Computed values

When fergusonite YNbO4 [C2/c] is calculated with r2SCAN meta-GGA, the lowest optical phonon frequency at Γ (imaginary shown as negative) is 131.3 cm⁻¹, the average κ<sub>L</sub> at 300 K is 4.992 W/mK and the Tr(κ<sub>L</sub>)/3 at 300 K with zero isotopic mass variance is 4.994 W/mK.
When MgZrRhIn [F-43m] is calculated with DFT-LDA, the K<sub>0</sub> is 127 GPa.
We ran r2SCAN meta-GGA on chalcopyrite magnesium germanium diphosphide (under biaxial strain of +2% in the (100) plane) and found that its E(ε) − E(0) is 5.536 meV atom⁻¹ and its average in-plane stress (σ<sub>xx</sub> + σ<sub>yy</sub>)/2 (tensile > 0) is 1.970 GPa.
We ran HSE06 hybrid DFT on Ru<sub>7</sub>Mo [P-6m2] and found that its ΔH<sub>f</sub> is 0.0 eV atom⁻¹.
We ran HISS on Pd<sub>4</sub>GeSi [P4/mmm] and found that its computed E<sub>gap</sub> is 0.0 eV.
Measurements on unstrained CsO (Immm) find a highest zone-centre phonon of 742.5 cm⁻¹ (powder, Raman). When CsO (caesium peroxide) [Cmce] (uniaxial [010] strain of +1.5%) is calculated with GAM (remark: without LO-TO splitting), the top zone-centre optical mode is 754 cm⁻¹.
We ran r2SCAN+rVV10 on In<sub>3</sub>CrNb<sub>2</sub>Hf<sub>6</sub> [Cmmm] and found that its computed E<sub>gap</sub> is 0.0 eV.
We ran non-SCC DFTB (tight binding) on w-boron nitride ([11-20]–[1-100] shear strain: +1.5%) and found that its lowest optical phonon frequency at Γ (imaginary shown as negative) is 461.4 cm⁻¹.